Simulation summary

BaSi4O9 in P-6c2
functional: r²SCAN
formation enthalpy: -3.10 eV/atom

Tl₂Zn₃Se₄ in P4̄m2, tetragonal
functional: r²SCAN+rVV10
computed energy gap: 0.92 eV

ScZrW₂MoC₅ in Pmn2₁, orthorhombic
functional: r²SCAN
V/N: 11.1 Å³/atom

(0001) Ca₂₃HgSb₈(BO₃)₈ surface in P3, trigonal
functional: r²SCAN
remark: may be polar
surface energy σ: 0.90 J m⁻²

LuAg₃Sb₂S₆ in R3̄, rhombohedral
functional: HSE06
computed minimum vertical gap between the valence and conduction bands: 2.51 eV

ordered Mg₀.₇₅Cd₀.₂₅S in P4̄3m, cubic
functional: r²SCAN
formation enthalpy: -1.44 eV/atom

LuScC in R3̄m, rhombohedral
functional: r²SCAN
formation enthalpy: -0.52 eV/atom

SiTeS in P21/c
functional: r²SCAN+rVV10
V/N: 29.1 Å³/atom

Gd₇Ti₅O₂₀ in P1, triclinic
functional: r²SCAN
remark: the magnetic order is undecided
highest magnetic moment on any atom: 6.87 Bohr magnetons
net magnetization: 0.16 T
lowest energy among non-FM spin configurations, referenced to FM: -3 meV per magnetic atom

Ir₉Zn₅GaSi₃ in Amm2, orthorhombic
functional: r²SCAN
magnetic moment: 0.00 μ_B/atom

SiOSe in Pnma, orthorhombic
functional: rev-vdW-DF2
magnetic moment: 0.00 μ_B/atom

Cs₅H₄ in P3̄m1, trigonal
functional: r²SCAN+rVV10
formation enthalpy: -0.22 eV/atom

Rb₂Si₃O₇ in P6₃/mmc, hexagonal
functional: r²SCAN
mass density: 3.98 g/cc
signed distance to the hull of all other phases (positive above): 233 meV/atom
energy of cohesion: 5.50 eV/atom

CoAlGeO₅ in P1̄, triclinic
functional: r²SCAN
mass density: 5.51 g/cc
signed distance to the hull of all other phases (positive above): 45 meV/atom
energy of cohesion: 5.39 eV/atom

Gd₁₀Lu₃Sc₃O₂₄ in R3, rhombohedral
functional: an estimate of Ce³⁺'s light (r²SCAN+U ΔSCF and a learned potential's force constants, scaled to measurement)
predicted energy of the 5d–4f luminescence of Ce³⁺: 1.72 eV

LiW₄Si₉P₁₅ in Cmc2₁, orthorhombic, ISPIN = 1
functional: r²SCAN+rVV10
formation enthalpy: -0.28 eV/atom